First-principles data

[PBEsol] B2 RuAl, P = 6 GPa: volume = 12.8 Å³ per atom; vs experiment: RuAl (Pm-3m) at ambient pressure: volume = 13.39 Å³/atom (diffraction)
[PET-MAD-S 1.6 (machine-learned potential)] Ga2BAsSb2 [I-4m2]: lowest optical phonon at the zone centre (negative if imaginary) = -103.9 cm⁻¹